Formula	Space group	System	Theory	Remark	Result	experimental value
tetragonal As1 Ga2 In1 P2	I$\bar{4}$m2	-	GFN1-xTB (tight binding)	-	cell volume per atom 24 A^3/atom	-
orthorhombic ordered CaS$_{0.25}$Se$_{0.75}$	Cmmm	ε$_{biax}$ = -2.4% in the (001) plane	DFT-HSE06	-	calculated smallest direct gap 2.885 eV	-
monoclinic Bi1 La1 Na2 Se4	P2/m	-	DFT-r2SCAN	-	calculated bandgap 1.9 eV	-
monoclinic As1 Au1 O4	C2/c	keeping the AuPO$_4$ lattice	DSH+SOC	-	calculated smallest direct gap 5.488 eV	-
anti-Ruddlesden–Popper Ca$_4$As$_2$O	-	-	DFT-r2SCAN	-	ρ$_{calc}$ 3.401 g/cm^3; average nearest-neighbour interatomic distance 2.572 Å; cell parameter a 4.547 Å; c 15.40 Å; average As-site bond length (9 nearest neighbors) 3.155 Å	a = 4.537 Å
cubic In1 Ni2	Fd$\bar{3}$m	-	DFT-r2SCAN	-	electron-phonon coupling parameter 0.442	-
trigonal Ge1 Sb4 Se7	P$\bar{3}$m1	+3% shear, axes [1$\bar{1}$00] and [0001]	r2SCAN+rVV10	without LO-TO splitting	highest optical phonon frequency at Γ 212 cm^-1	-
cubic As1 Rb3 Se4	I$\bar{4}$3m	-	DFT-PBEsol	without LO-TO splitting	highest optical phonon frequency at Γ 271 cm^-1	-
rhombohedral Hf2 Ir1 Ni3	R$\bar{3}$m	-	PET-OMat-S (machine-learned potential)	-	cell volume per atom 15 A^3/atom	-
monoclinic ordered Sc$_{0.5}$In$_{0.25}$Al$_{0.25}$N	P2/m	uniaxial [100] strain of +3.6%	DFT-PBEsol	-	cell volume per atom 11 A^3/atom	-
NaLi2F3	Immm	-	DFT-r2SCAN	-	m$_e$* 0.68 m_0	-
cubic Ag2 Mg1 Sc1	Fm$\bar{3}$m	-	DFT (LDA)	-	enthalpy of formation -0.3 eV per atom	-
monoclinic Bi1 Cl1 I2 Mg3	Pm	-	DFT-PBEsol	-	m$_e$* 0.19 m_0	-
monoclinic Pt1 Se3 Ta1 Te1	Cm	-3.6% biaxial strain parallel to (100), zero out-of-plane strain	r2SCAN+D3(BJ)	-	average nearest-neighbour interatomic distance 2.530 Å; minimum first-shell coordination distance d$_{min}$ of Ta 2.453 Å; maximum first-shell bond length around tantalum 2.943 Å	-
ScMnRhPt	F-43m	-	DFT-r2SCAN	-	enthalpy of formation -0.9 eV per atom	-
rhombohedral Bi1 Ca1 Cl1 Mg1	R$\bar{3}$m	-	HISS+SOC	-	calculated smallest direct gap 1.715 eV	-